Formula & Symmetry & Case & Method & Calculated minimum vertical band gap [eV] & experimental value \\
\hline
PtSSe & - & free-standing 2D crystal & r2SCAN & 1.914 & - \\
cubic perovskite KNbO3 & - & - & AM05 & 2.136 & - \\
Cd2TiGeO6 & R3 & -1% biaxial strain in the (0001) plane & PBE & 2.373 & - \\
AlIn2GaN4 & Cm & +1.5% shear strain between [010] and [100] & PBE0@PBE & 2.318 & - \\
chalcopyrite ZnSiAs2 & - & on the lattice of ZnGeAs2 & HSE06 & 1.552 & unstrained ZnSiAs2 (chalcopyrite, I-42d): smallest direct gap = 2.13 eV (298 K) \\
ilmenite-type MgSiO3 & - & - & rev-vdW-DF2 & 6.166 & MgSiO3 (enstatite, Pbca): band gap = 8.8 eV (300 K, normal-incidence specular reflectance) \\
anti-CdCl2-type Cs2O & R-3m, rhombohedral & -1.2% biaxial strain in the (0001) plane & HSE06@PBE & 2.950 & unstrained Cs2O (R-3m): smallest direct gap = 2.2 eV (powder, 4.2 K, optical absorption) \\
In2Ga4P5As & Cm, monoclinic & -1.2% uniaxial strain along [100] & HSE06@PBE & 1.424 & - \\
hexagonal diamond Si & P63/mmc & - & GW (G0W0@LDA) & 1.612 & Si (phase not stated): smallest direct gap = 3.4 eV (4 K) \\
BaPbZr2O6 & P4/mmm, tetragonal & at 5 GPa & GLLB-SC & 6.245 & - \\
InGa2AlSe4 & P3m1, trigonal & +2% biaxial strain in the (0001) plane & HSE06@PBE & 1.107 & - \\
Ba2H3NO6 & P-62m, hexagonal & +2.4% biaxial strain in the (0001) plane & HSE06@PBE & 4.692 & - \\
B2AlP2As & P3m1 & +1.2% uniaxial strain along [0001] & PBE & 1.524 & - \\
SnF2 & P41212, tetragonal & +0.8% uniaxial strain along [100] & HSE06 & 4.959 & - \\
Cs3CdCl5 & I4/mcm, tetragonal & - & HSE06@PBE & 5.004 & - \\
LaCuHf2O6 & P4/mmm, tetragonal & on the lattice of LaCuTi2O6 & PBEsol & 1.412 & - \\
Pb2ZrTiO6 & P4/mmm, tetragonal & - & HSE06 & 2.908 & - \\
B2NP & R3m & -0.8% biaxial strain in the (0001) plane & rSCAN & 1.598 & - \\
KLaTi2O6 & I-42m, tetragonal & +3% biaxial strain in the (001) plane, other dimensions held & HSE06 & 3.245 & - \\
WMoS2Se2 & - & free-standing 2D crystal, +3.2% biaxial strain in its plane & HSE06 & 1.775 & - \\
sulvanite-type Cu3NbS4 & - & - & HSE03 & 2.948 & - \\
Ga2TeSe & P-6m2 & - & r2SCAN+D3(BJ) & 0.561 & GaTe0.5Se0.5 (alloy, monoclinic, C2/m): band gap = 1.8 eV (nanostructure, photoluminescence) \\
α-Na2MoO4 & - & +0.75% biaxial strain in the (111) plane & GLLB-SC & 6.691 & unstrained Na2MoO4 (Fd-3m): optical gap = 4.57 eV (absorption edge from [F(R)hv]^2 plot, UV-Vis diffuse reflectance) \\
ScGaO3 & Pnma, orthorhombic & - & r2SCANh & 5.667 & - \\